DFT results

According to LC-ωPBE, Ag2ZnSnS4 in #82 (at 4 GPa) has a volume per atom of 21.3 Å³/atom.
At the optPBE-vdW level, Cu2TiTe3 in #44 shows a volume per atom of 28.3 Å³/atom. Experiment gives Cu2TiTe3 (C2/m) a volume of 23.34 Å³/atom (diffraction).
At the hybrid DFT (HSE06) level, Ba2Cu in #164 shows a volume per atom of 50.5 Å³/atom.
At the SCAN level, SrO2 in #15 shows a volume per atom of 15.0 Å³/atom. As measured, SrO2 (I4/mmm) has a volume of 13.76 Å³/atom (diffraction).